We ran HSE06 on ordered K0.5Na0.5CaBr3 [R3, no. 146] (using the KNaSr2Br6 cell parameters) (remark: without LO-TO splitting) and found that its highest zone-center phonon frequency is 182 cm-1. We ran MACE-MPA-0 (machine-learned potential) on ordered Hg0.5Zn0.5Se0.25Te0.75 [P-4m2, no. 115] (remark: without LO-TO splitting) and found that its highest zone-center phonon frequency is 180 cm-1. We ran PBEsol on In3AlAs2Bi2 [P3m1] (on the lattice of In3AlAs2Sb2) (remark: without LO-TO splitting) and found that its highest zone-center phonon frequency is 330 cm-1. We ran r2SCAN on FeNbF6 (iron niobium fluoride) [Fm-3m, no. 225] (-1% (001) biaxial strain) (remark: doubtful: the run may have ended in a false, metastable or unconverged electronic or spin state; without LO-TO splitting) and found that its highest zone-center phonon frequency is 581 cm-1. We ran HSE06+D3 on Mo2WSe6 (molybdenum tungsten selenide) [Cm, no. 8] (remark: without LO-TO splitting) and found that its highest zone-center phonon frequency is 362 cm-1. We ran r2SCAN on Sr3CuAg2As3 (strontium copper silver arsenide) [R32, no. 155] (remark: without LO-TO splitting) and found that its highest zone-center phonon frequency is 217 cm-1. We ran r2SCAN on Na2CaZnF6 (sodium calcium zinc fluoride) [Fm-3m, no. 225] (remark: without LO-TO splitting) and found that its highest zone-center phonon frequency is 555 cm-1. We ran PBEsol on SrZnCdF6 (strontium zinc cadmium fluoride) [P312, no. 149] (+1% (0001) biaxial strain) (remark: without LO-TO splitting) and found that its highest zone-center phonon frequency is 417 cm-1. We ran r2SCAN on Hf8Pd [I4/mmm] (at 3 GPa) (remark: without LO-TO splitting) and found that its highest zone-center phonon frequency is 149 cm-1. We ran optB88-vdW on ordered W0.5Mo0.5Se2 [Cm, no. 8] (remark: without LO-TO splitting) and found that its highest zone-center phonon frequency is 323 cm-1. When PdPt2Bi2 [R-3m] (+2% biaxial strain in the (0001) plane) is calculated with HSE06 (remark: without LO-TO splitting), the highest zone-center phonon frequency is 168 cm-1. When SrCa2S3 [P-3m1] is calculated with r2SCAN (remark: without LO-TO splitting), the highest zone-center phonon frequency is 312 cm-1. We ran HISS on the Ti-W compound Ti2W [I4/mmm, no. 139] (+3% biaxial strain in (001), no Poisson relaxation) (remark: without LO-TO splitting) and found that its highest zone-center phonon frequency is 312 cm-1. We ran PBEsol on CsTl2NbSe4 (cesium thallium niobium selenide) [I-42m, no. 121] (remark: without LO-TO splitting) and found that its highest zone-center phonon frequency is 314 cm-1. When RbK3N4F2 [Cm] (at 15 GPa) is calculated with PBEsol (remark: without LO-TO splitting), the highest zone-center phonon frequency is 1953 cm-1. When MgZn2SSe2 [P3m1, no. 156] (using the MgCd2SSe2 cell parameters) is calculated with PET-OMat-S (machine-learned potential) (remark: without LO-TO splitting), the highest zone-center phonon frequency is 320 cm-1. We ran B3LYP on NiAs-type BaO (uniaxial [1-100] strain of -1.2%) (remark: without LO-TO splitting) and found that its highest zone-center phonon frequency is 428 cm-1. As measured, unstrained BaO (Fm-3m) has a highest zone-centre phonon of 146 cm⁻¹ (infrared TO mode). We ran PET-MAD-S 1.6+D3(BJ) (machine-learned potential) on ZnAl2Se4 (zinc aluminum selenide) [I-42m, no. 121] (+2% (110) biaxial strain) (remark: without LO-TO splitting) and found that its highest zone-center phonon frequency is 409 cm-1. We ran PET-OMAD-S (machine-learned potential) on CaCdO2 (calcium cadmium oxide) [R-3m, no. 166] (remark: without LO-TO splitting) and found that its highest zone-center phonon frequency is 441 cm-1. We ran PET-MAD-S 1.6 (machine-learned potential) on Nb2AlC (niobium aluminum carbide) [R-3m, no. 166] (-1.5% (0001) biaxial strain) (remark: without LO-TO splitting) and found that its highest zone-center phonon frequency is 639 cm-1. We ran r2SCAN on Sc2Ni2Si (scandium nickel silicide) [Immm, no. 71] (-2.25% (001) biaxial strain) (remark: without LO-TO splitting) and found that its highest zone-center phonon frequency is 429 cm-1. We ran r2SCAN on IrRhPt10 [I4/mmm] (remark: without LO-TO splitting) and found that its highest zone-center phonon frequency is 203 cm-1. We ran MACE-MPA-0 (machine-learned potential) on NiAs-type NbS [P63/mmc] (-2% uniaxial strain along [1-100]) (remark: without LO-TO splitting) and found that its highest zone-center phonon frequency is 383 cm-1. When the Mg-Ag-Cu compound MgAgCu2 [P4/mmm, no. 123] is calculated with LDA (remark: without LO-TO splitting), the highest zone-center phonon frequency is 310 cm-1. When Cs2Na2OAt2 [I4/mmm] is calculated with HSE06 (remark: without LO-TO splitting), the highest zone-center phonon frequency is 300 cm-1. When Hg2Zn3STe4 [R3m] is calculated with PBEsol (remark: without LO-TO splitting), the highest zone-center phonon frequency is 300 cm-1. When WNi2 [Immm] (+2% biaxial strain in the (001) plane, other dimensions held) is calculated with SevenNet-0 (machine-learned potential) (remark: without LO-TO splitting), the highest zone-center phonon frequency is 211 cm-1. We ran r2SCAN on BaAg2Cl8 (barium silver chloride) [I422, no. 97] (remark: without LO-TO splitting) and found that its highest zone-center phonon frequency is 339 cm-1. We ran HSE06+D3(BJ) on Ca2CdIBr5 [Cm, no. 8] (uniaxial [010] strain of +2.4%) (remark: without LO-TO splitting) and found that its highest zone-center phonon frequency is 237 cm-1. When M-YTaO4 [C2/c, no. 15] (+3% [100] uniaxial strain, lateral dimensions fixed) is calculated with PBE0 (remark: without LO-TO splitting), the highest zone-center phonon frequency is 815 cm-1. In experiments on unstrained YTaO4 (C2/c), the highest zone-centre phonon is 825 cm⁻¹ (powder, Raman at room temperature). When NbTe2Cl2 [C2/m, no. 12] is calculated with optB88-vdW (remark: without LO-TO splitting), the highest zone-center phonon frequency is 269 cm-1. We ran MACE-MPA-0 (machine-learned potential) on BaLaAgO4 (barium lanthanum silver oxide) [I4mm, no. 107] (remark: without LO-TO splitting) and found that its highest zone-center phonon frequency is 590 cm-1.